Simulation summary

Compound	Symmetry	System	measured	Method	Remark	Result
LaIr2Al3	Cmcm	neutral Ir-on-Al antisite (9-fold site), 24-atom cell, from the pure elements	-	r2SCAN meta-GGA	-	formation energy E$_f$ 1.05 eV
monoclinic BaScAuSe$_3$	P2$_1$/m	(010)-oriented surface, 8.1 Å thick	-	HSE06 hybrid DFT	-	specific surface energy 0.43 J/m^2
CeIrGe3	I4mm	-	ordered moment 0.62 μB (for Ce, 1.5 K, powder neutron diffraction)	HSE06 hybrid DFT	-	near-Fermi-level density of states (DOS, window half-width ≈ 0.2 eV) 0.221 states/eV per atom; spin polarization near E$_F$ -4.00 %; largest on-site spin moment 0.984 μB
orthorhombic platinum ditelluride	Pnma	-	-	MS1	-	near-Fermi-level density of states (DOS, window half-width ≈ 0.4 eV) 0.394 states/eV per atom
monoclinic MnSnSe$_4$	P2/m	2D form, N = 3 layers	-	r2SCAN+rVV10	-	near-Fermi-level density of states (DOS, window half-width ≈ 0.2 eV) 0.174 states/eV per atom; spin polarization near E$_F$ 38.69 %; largest on-site spin moment 3.409 μB
rhombohedral CrTa$_2$NbC$_4$	R3m	-	-	DFT (PBEsol)	-	near-Fermi-level density of states (DOS, window half-width ≈ 0.4 eV) 0.434 states/eV per atom; spin polarization near E$_F$ 18.31 %; largest on-site spin moment 1.561 μB
orthorhombic ordered In$_{0.6}$Al$_{0.4}$Sb	Imm2	(100)-oriented surface, 9.0 Å thick	-	HSE06 hybrid DFT	-	⟨d$_{NN}$⟩ 2.713 Å; height difference between the highest and lowest nuclei in the film 7.433 Å; shortest interatomic distance 2.649 Å
trigonal Li$_2$TeF$_6$	P312	-	-	DFT-LDA	-	mean atomic volume 11.2 Å³/atom
cubic La$_6$Sn$_2$NO	Fm$\bar{3}$m	-	-	rVV10	-	near-Fermi-level density of states (DOS, window half-width ≈ 0.4 eV) 0.803 states/eV per atom
W4Mn5Cr3Ge2Si2	Fmm2	-	-	r2SCAN meta-GGA	doubtful: a missing or small moment may come from starting with too little spin, or none	energy of mixing ΔE$_{mix}$ (reference states: W$_2$Mn$_4$GeSi and W$_2$Cr$_4$GeSi, both in space group P4/mmm) 41.98 meV atom⁻¹
tetragonal Mo$_3$B$_2$	P4/mbm	Al-on-Mo substitution (6-fold site), site fraction 1/18	-	r2SCAN meta-GGA	-	near-Fermi-level density of states (DOS, window half-width ≈ 0.4 eV) 0.458 states/eV per atom
monoclinic HfSn$_3$S$_6$Se$_2$	Pm	-	-	HSE06+D3(BJ)	-	theoretical largest eigenvalue gap in the neighborhood of the Fermi level 0.502 eV; theoretical electronic gap between occupied and empty levels 0.502 eV
rhombohedral Tl$_2$InBiBr$_6$	R3	Te-on-Br substitution (site 2 of 2), site fraction 1/18	-	DFT (PBEsol)	-	substitutional energy 1.74 eV
monoclinic CdHg$_2$S$_3$	Cm	neutral antisite Hg on the Cd sublattice, 30-atom supercell, elemental reference states	-	MACE-MPA-0 (machine-learned potential)	-	formation energy E$_f$ 1.02 eV
monoclinic ordered NbSe$_{0.25}$S$_{2.75}$	Pm	-	-	rev-vdW-DF2	-	enthalpy of formation -0.97 eV per atom
tetragonal MgNb$_2$Ir$_2$	P4/mbm	(100)-oriented surface, 15.3 Å thick	-	HSE06 hybrid DFT	-	near-Fermi-level density of states (DOS, window half-width ≈ 0.2 eV) 0.598 states/eV per atom